Computed values

| Formula | Symmetry | Method | Remark | Formation energy [eV/atom] | experimental value |
|---|---|---|---|---|---|
| alpha-CoI2 | P-3m1 | r2SCAN+D3 | D3 may have made this false | -0.25 | formation enthalpy -86 kJ/mol (298 K) |
| B2 CsI | - | HSEsol | - | -1.69 | formation enthalpy -1.745 eV/atom (B2, 298 K) |
| Ba2V2Te2O11 | P2_1/m | optB86b-vdW | - | -2.33 | - |
| Pb5(PO4)3Cl | P6_3/m | r2SCAN+D3 | - | -2.08 | - |
| LiNO3 | R-3c | DFT-PBE | - | -0.97 | formation enthalpy -482.9 kJ/mol (298.15 K, National Bureau of Standards evaluation of thermochemical measurements) |
| α-spodumene (LiAlSi2O6) | - | B3LYP | - | -3.04 | formation enthalpy -3.166 eV/atom (α-spodumene) |
| corundum-type Ti2O3 | R-3c | DFT-PBE | - | -2.88 | formation enthalpy -1521.6 kJ/mol (298 K) |
| rhombohedral SbI3 | R-3 | DFT (LDA) | - | -0.32 | formation enthalpy -100.4 kJ/mol (298 K) |
| B1 HoN | - | HSEsol | - | -1.98 | formation enthalpy -356 kJ/mol, or -1.84 eV/atom (rock salt) |
| phenakite-type Li2BeF4 | - | optB86b-vdW | - | -3.23 | formation enthalpy -2273 kJ/mol (298 K, Kubaschewski's thermochemical tables) |
| α-V2O5 | Pmmn | RPBE | it relaxed far from the starting structure | -2.20 | formation enthalpy -1551 kJ/mol (orthorhombic, 298 K) |
| BaMnO3 | P63mc | DFT-HSE06 | - | -2.31 | - |